First-principles data

trigonal BiHSrZn (P3m1, No. 156) / HSE06 / volume 22.7 Å^3/atom
Na2HOCl (P21/m) / LDA / calculated energy band gap 3.72 eV
brannerite-type copper(II) metavanadate (C2/m, No. 12) / PBEsol / formation enthalpy -1.94 eV atom⁻¹
cubic perovskite SrFeO3 (Pm-3m), +3% uniaxial strain along [001] / HSE06 (remark: without LO-TO splitting) / highest-frequency Γ mode without LO–TO splitting 540 cm-1; vs experiment: unstrained SrFeO3 (cubic perovskite, Pm-3m): highest zone-centre phonon = 559 cm⁻¹ (300 K, far-infrared ellipsometry)
cubic Co₄NbRh (F-43m, No. 216) / r²SCAN / crystal density 9.643 g/cc / mean nearest-neighbour distance 2.494 angstrom / unit-cell parameter a 6.674 angstrom / ⟨d_NN⟩ (Rh site, 16-fold coordination) 2.797 angstrom
Na2LaInTe4 (P2/m) / r²SCAN (remark: without LO-TO splitting) / highest-frequency Γ mode without LO–TO splitting 165 cm-1
triclinic O₇P₄Pd₂S₅ (P1, No. 1) / HSE06 / volume 17.1 Å^3/atom
Ag2HgSiSe3Te (Cm) / r²SCAN / average nearest-neighbor distance around Ag (CN = 4) 2.680 angstrom